Computed values

formula	symmetry	system	method	result	measured
NaPbSeCl	R3m	-	HSE06 hybrid DFT	theoretical smallest direct gap 2.735 eV	-
MgOBr	C2/m	-	DFT-LDA	theoretical smallest direct gap 2.236 eV	-
CdSe	P6₃/mmc	-	HSE06 hybrid DFT	theoretical smallest direct gap 0.872 eV	CdSe (P63mc): band gap = 1.7 eV (300 K)
CaWO4	I41/a	-1.5% uniaxial strain along [001]	DD-RSH-CAM	theoretical smallest direct gap 7.477 eV	-
CsLaSeTe	R3m	-	LC-ωPBE	theoretical smallest direct gap 7.476 eV	-
SrCaAuAs	F-43m	-	DFT (PBEsol)	theoretical smallest direct gap 0.508 eV	-
Ga₂Al₂P₃Sb	C2	-	DFT-LDA	theoretical smallest direct gap 0.999 eV	-
Tl₂MgF₄	I4/mmm	-	HSEsol	theoretical smallest direct gap 4.560 eV; hole mass (harmonic mean over directions) 0.869 m_e; elastic constant C11 91.23 GPa; elastic constant C12 35.56 GPa; elastic constant C13 25.16 GPa; elastic constant C33 42.56 GPa	-
Mg₂GeO₄	Imma	+1% uniaxial strain along [001]	HSE06 hybrid DFT	theoretical smallest direct gap 4.956 eV; energy relative to the unstrained cell 0.580 meV/atom; uniaxial stress, positive in tension 1.810 GPa	Mg2GeO4 (spinel, Fd-3m): optical gap = 5.1 eV (film, spectroscopic ellipsometry)
Cs₂LiBiBr₆	Fm-3m	-	PBE0	theoretical smallest direct gap 4.798 eV	-
LiSO3F	C2/m	-	r2SCAN+D3(BJ)	theoretical smallest direct gap 6.904 eV	-
CsSnAlF6	P1	-	DD-r2SCANH	theoretical smallest direct gap 8.476 eV	-
trigonal Mg₃As₂	-	-	HSE06 hybrid DFT	theoretical smallest direct gap 1.729 eV	Mg3As2 (cubic, Ia-3): band gap = 2.6 eV
Be₃ZnO₄	I-42m	-	DFT (PBEsol)	theoretical smallest direct gap 4.389 eV	-
ordered Ga₀.₇₅Al₀.₂₅N	Amm2	-	DD-PBE0	theoretical smallest direct gap 3.643 eV	Ga0.75Al0.25N (alloy, P63mc): band gap = 3.95 eV (film, 106 nm, 300 K, spectroscopic ellipsometry)
In₃P₂As	P6₃mc	-	HSE06 hybrid DFT	theoretical smallest direct gap 1.007 eV; hole mass (harmonic mean over directions) 0.172 m_e	-
MoN₂	Fd-3m	-	MS2	theoretical smallest direct gap 0.314 eV	-
CsMgSbBr₆	P312	-	DFT-LDA	theoretical smallest direct gap 3.033 eV	-
LaZnPO	R-3m	on the lattice of YZnPO	DD-RSH-CAM	theoretical smallest direct gap 2.566 eV	unstrained LaZnPO (P4/nmm): band gap = 1.5 eV (approximate)
GaAl3N4	P-4m2	+2% biaxial strain in the (100) plane	HSE06 hybrid DFT	theoretical smallest direct gap 4.341 eV	Al0.75Ga0.25N (alloy, wurtzite, P63mc): band gap = 5.25 eV (film, 300 K, deep-UV photoluminescence)
Ruddlesden-Popper Ba₂SnO₄	I4/mmm	-	sX-LDA	theoretical smallest direct gap 4.466 eV	-
NaNbS₂	P6₃/mmc	on the lattice of NaNbSe2	HSE06@PBE	theoretical smallest direct gap 1.407 eV	-
CaAg₂GeS₄	I222	+1.5% uniaxial strain along [100]	GW (G0W0@HSE06)	theoretical smallest direct gap 2.228 eV	-
LiZnP	P4/nmm	-	HSE06 hybrid DFT	theoretical smallest direct gap 1.941 eV	-